1. HgGdRbS$_{3}$ [Cmcm, No. 63]: r2SCAN meta-GGA calculated density 5.37 g cm⁻³, E$_{hull}$ (compound itself excluded from the hull) 22 meV/atom, atomisation energy per atom 3.82 eV/atom
2. perovskite-type Rh$_{3}$CeB(100): r2SCAN meta-GGA surface formation energy 1.89 J m-2
3. UCo2BeSi [P4/nmm]: r2SCAN meta-GGA (remark: the magnetic order is undecided) largest atomic magnetic moment 2.01 μ_B, J$_{s}$ 0.07 T, unsigned degree of spin polarisation at E$_{F}$ 26 %
4. Zr$_{3}$Ba$_{2}$Li$_{5}$N$_{7}$ [R3m, No. 160]: r2SCAN meta-GGA magnetization M 0.00 μB per atom
5. Lu$_{2}$BaSe$_{4}$ [Cmcm, No. 63]: r2SCAN meta-GGA E$_{form}$ -2.20 eV/atom
6. VTl$_{2}$NaO$_{4}$ [P2$_{1}$/m, No. 11]: r²SCAN+rVV10 bulk modulus B 37 GPa
7. Ni$_{3}$MgN [Pm$\bar{3}$m, No. 221]: r2SCAN meta-GGA atomic volume 10.8 Å³/atom
8. V$_{2}$Ti$_{2}$O$_{9}$ [I4/m, No. 87]: r2SCAN meta-GGA calculated density 2.16 g cm⁻³, E$_{hull}$ (compound itself excluded from the hull) 49 meV/atom, atomisation energy per atom 6.24 eV/atom
9. half-Heusler BiMgLi: r²SCAN+rVV10 calculated VBM–CBM gap 0.71 eV [lab value: band gap = 0.4 eV (antifluorite type)]
10. Ir$_{7}$La$_{3}$B$_{2}$ [R$\bar{3}$m, No. 166]: r2SCAN meta-GGA bulk modulus B 197 GPa
11. 2H-NbLiS$_{2}$ [P6$_{3}$/mmc, No. 194]: DFT (PBE) shear modulus G 57 GPa, tensile modulus 138 GPa
12. VHPO$_{4}$ [Cmcm, No. 63]: r²SCAN+U calculated minimum direct band gap 3.34 eV
13. RbZn2(BO3)Br2 [R32]: HSE06 hybrid DFT calculated VBM–CBM gap 5.37 eV [lab value: optical gap = 5.79 eV (UV absorption edge)]
14. Bi$_{2}$NiTi$_{5}$ [I4/mcm, No. 140]: DFT-LDA calculated density 8.73 g cm⁻³, density of states at the Fermi level 1.42 per eV per atom
15. γ-dinickel orthosilicate: r2SCAN meta-GGA largest atomic magnetic moment 1.65 μ_B, J$_{s}$ 0.00 T, energy of the lowest non-ferromagnetic order relative to the ferromagnetic state -4 meV per magnetic atom [lab value: Ni2SiO4 (Pnma): ordered moment = 2.08 μB (for Ni, 2 K, neutron powder diffraction)]
16. BePt$_{3}$Zr$_{3}$Si$_{2}$ [P$\bar{6}$2m, No. 189], no spin: r2SCAN meta-GGA shear modulus G 83 GPa, tensile modulus 219 GPa